Li2MoF6 (P42/mnm): calculated and measured properties

Lattice constant a
- calculated, PBE: 4.741 Å
- expt.: 4.686 Å (diffraction)

Volume
- calculated, PBE: 11.71 Å³/atom
- calculated, PET-OMat-S+D3(BJ) (machine-learned potential): 11.32 Å³/atom
- expt.: 11.21 Å³/atom (diffraction)

Lattice constant c
- calculated, PBE: 9.38 Å
- expt.: 9.191 Å (diffraction)